crystal	space group	system	lab value	functional	remark	result
AuBa2P	No. 225	-	-	SOGGA11	-	hole mass (harmonic mean over directions) 0.252 m_e; shear modulus (Hill average) 19.46 GPa; Young's modulus (Hill average) 47.63 GPa; elastic constant C11 69.62 GPa; elastic constant C12 8.31 GPa
Cu3SrSi2	No. 191	-	-	HSE06	doubtful: it includes the strain energy of another functional's geometry	energy of formation -0.10 eV/atom
MgCu2-type Pt2Sr	-	-	-	optPBE-vdW	-	density of states within about 0.2 eV of the Fermi level 0.682 states/eV per atom
TaYO4	No. 119	-	-	r2SCAN	-	hole mass (harmonic mean over directions) 2.856 m_e
Ga2Al3S8	C2/m	-	-	r2SCAN	-	density of states within about 0.4 eV of the Fermi level 0.271 states/eV per atom
TaAu3Se4	No. 215	-	-	DD-r2SCANH	-	computed smallest direct gap 1.928 eV
InVO4	Cmcm	+1.5% shear strain between [010] and [001]	-	evGW0@r2SCAN	-	computed smallest direct gap 5.969 eV
Sr2SCl2	P-3m1	-	-	LDA	-	mean electron mass 0.62 m_e
Pb2RaBaF8	No. 123	-	-	PET-MAD-S 1.6 (machine-learned potential)	-	volume 19.0 Å³/atom
SnIn3AgAu	No. 25	P = 4.5 GPa	-	HISS	-	computed band gap 0.00 eV
TaSr2NO3	No. 63	-2.4% biaxial strain parallel to (010)	-	HSE03	-	computed band gap 1.69 eV
hexagonal GaN	-	-	highest zone-centre phonon 692 cm⁻¹ (300 K, inelastic x-ray scattering)	PBEsol	without LO-TO splitting	top optical phonon 678 cm-1
AlAuHf	No. 189	-	-	PET-OMat-S (machine-learned potential)	-	volume 18.4 Å³/atom
Ga3RuMg2	No. 166	-	-	r2SCAN+rVV10	-	density of states within about 0.4 eV of the Fermi level 0.374 states/eV per atom
C5H3ClN2O2	No. 1	P = 6 GPa	-	rVV10	-	lowest optical phonon at the zone centre (negative if imaginary) 88.40 cm⁻¹
NbCrC2	No. 25	-	-	PBEsol	-	density of states within about 0.2 eV of the Fermi level 0.777 states/eV per atom; mean Fermi velocity 2.675 10⁵ m/s; shear modulus (Hill average) 131.1 GPa; Young's modulus (Hill average) 344.5 GPa; Poisson's ratio (Hill average) 0.314; longitudinal speed of sound in a polycrystal 8.190 km/s
GaCdCuS3	No. 8	-3% biaxial strain parallel to (001)	-	HSE06	-	volume 20.4 Å³/atom
ZnBaO2	No. 63	P = 5 GPa	-	HSE06	-	computed band gap 4.04 eV
SnGeO4	Cmmm	-	-	r2SCAN	-	elastic Debye temperature 638.8 K
Cu3Mg2Ca	No. 123	-	-	r2SCAN	without LO-TO splitting	top optical phonon 278 cm-1
Sn2SSeTe2	No. 156	+1% biaxial strain parallel to (0001)	-	HSE06+D3(BJ)	-	volume 26.3 Å³/atom
Zn4MgO5	No. 160	-	-	PBEsol+D4	-	volume 11.6 Å³/atom
Ni2Rb3CsO4	No. 38	-	-	BEEF-vdW	-	volume 25.5 Å³/atom
PtNa2I6	No. 148	uniaxial [11-20] strain of -3%	-	HSE06+D3(BJ)	without LO-TO splitting	top optical phonon 191 cm-1